Simulation summary

r2SCAN predicts that the CuCdVO4 (010) surface in Cmcm, #63 has a surface energy of 0.49 J/m2.
r2SCAN gives Sr2Co2I in P6_3/mmc, #194 a ΔHf of -0.47 eV per atom.
r2SCAN predicts that the Gd8BiAl7O24 (1-10) surface in P-1, #2 has a surface energy of 1.21 J/m2.
r2SCAN gives Y2Cu16Al in R3m, #160 a ΔHf of -0.15 eV per atom.
r²SCAN+rVV10 gives Mo5Sb4 in I4/m, #87 a shear modulus G of 63 GPa and an E-modulus of 162 GPa.
r2SCAN gives Hf3SiN2 in P6_3/mmc, #194 a ΔHf of -1.42 eV per atom.
r2SCAN gives the (100) surface of V in Pm-3n (remark: on (100), with the saddle 0.79 eV below the gas) a DFT-r2SCAN reaction barrier for H2O dissociation starting from the free molecule and clean surface of 0.00 eV.
r2SCAN gives the (110) surface of stannite Cu2HgGeTe4 in I-42m a surface energy of 0.36 J/m2.
r2SCAN predicts that Cs12Pb11BeBr24Cl12 in P1, #1 has an average volume per atom of 37.6 Å^3/atom.
the study of a defect (r²SCAN+rVV10, against HSE06's band edges) predicts that a Ga(i) center in CdGaSbTe in R3m, #160 has a defect formation energy for a midgap Fermi level, minimized over the allowed atomic chemical potentials of 1.14 eV and an energy to form the interstitial from its elemental reservoir at a mid-gap Fermi level of 1.14 eV.
r²SCAN+U predicts that V2O3 in Ibca, #73 has a calculated density of 4.78 g/cm³ and a decomposition energy (negative if stable) of -46 meV atom⁻¹. As measured, V2O3 (corundum type, R-3c) has a density of 4.95 g/cm³.
r2SCAN gives the (110) surface of Zr8C2N3 in C2/m a surface energy of 2.13 J/m2.
r²SCAN+rVV10 gives rhombohedral Sb2Te3 in R-3m an average volume per atom of 33.0 Å^3/atom. When it is measured, the volume is 31.24 Å³/atom (diffraction).
r2SCAN gives SmCoGe in Pnma, #62 a shear modulus G of 51 GPa and an E-modulus of 122 GPa.
BEEF-vdW, on RPBE's structures gives the (101) surface of PrMgRh in Pnma (slab: large) an E_ads(H) from BEEF-vdW of -0.55 eV.
r2SCAN gives the Ti3N2 (11-20) surface in R-3c, #167 a workfunction of 3.36 eV.
r2SCAN gives the Ti3MoRe2 (101) surface in Cmmm, #65 a workfunction of 4.05 eV.
Boltzmann equation in r²SCAN predicts that Rh2Ge in Pnma, #62 (temperature: 300) has a ⟨Γ/ω⟩ (phonon BTE, r2SCAN, 300 K) of 2.31 % and a wave-like tunneling fraction of the lattice thermal conductivity at 300 K from the Boltzmann transport equation with r2SCAN of 7.39 %.
r2SCAN gives the ordered Mg0.25Zn0.75Te (102) surface in I-42m, #121 (remark: on (102), next to Te and Zn) a kinetic barrier to dissociation of surface-bound H2 with the r2SCAN meta-GGA of 1.41 eV, a DFT-r2SCAN reaction barrier for H2 dissociation starting from the free molecule and clean surface of 1.321 eV, an EFS(H2 dissociation, adjacent fragments, r²SCAN) of 1.24 eV and a r²SCAN transition state energy for dissociative chemisorption of H2 of 1.32 eV.
the study of a defect (r²SCAN, along one configuration coordinate) gives an Ag(In) center in ordered In0.5Al0.5P in P-4m2, #115 a defect luminescence FWHM at 300 K of 0.23 eV and a Huang-Rhys factor of the defect of 4.5.
r²SCAN+rVV10 gives Sn4Te3Se in P2/c a ΔHf of -0.31 eV per atom.
HSE06 predicts that LaGaTe2 in R-3m, #166 has a calculated Eg^dir of 1.90 eV and a calculated SOC-corrected band gap of 0.81 eV.
HSE06 predicts that monoclinic AlNbO4 has a calculated Eg^dir of 5.35 eV and a calculated SOC-corrected band gap of 5.11 eV.
r2SCAN gives the Hf4VN4 (310) surface in I4/m, #87 a workfunction of 2.65 eV.
HSE06 predicts that Nb2O5 in C2/m has an average volume per atom of 17.8 Å^3/atom. Measurements on Nb2O5 (C2/c) find a volume of 11.91 Å³/atom (diffraction).
r²SCAN+D4 gives the Bi2AsS2 (20-1) surface in C2/m, #12 an ionization energy of 4.24 eV.
r2SCAN gives a V(O)[0] center in La2Zn2O5 in Pnma, #62 a net moment change per monovacancy (ΔM_vac) of 0.00 μ_B.
the study of doping limits (r²SCAN+rVV10, against HSE06's band edges) predicts that Sr2PH in P2_1/c, #14 has a depth of the n-type pinning level below the bottom of the conduction band of -0.11 eV, a Fermi-level limit for hole doping, measured upward from the top of the valence band of 0.60 eV and a max(n-type doping limit below CBM, p-type doping limit above VBM) of 0.60 eV.
r²SCAN+rVV10 gives a V(Bi)[0] center in galenobismutite (PbBi2S4) a net moment change per monovacancy (ΔM_vac) of 1 μ_B.
HSE06 gives Pb2ZrTiO6 in P4mm, #99 a calculated energy band gap of 3.47 eV.
r²SCAN+rVV10 predicts that the Ca2TiO4 (110) surface in I4/mmm, #139 has an ionization energy of 6.08 eV.
r2SCAN predicts that Ta2VC3 in C2/m, #12 has a bulk modulus B0 of 295 GPa.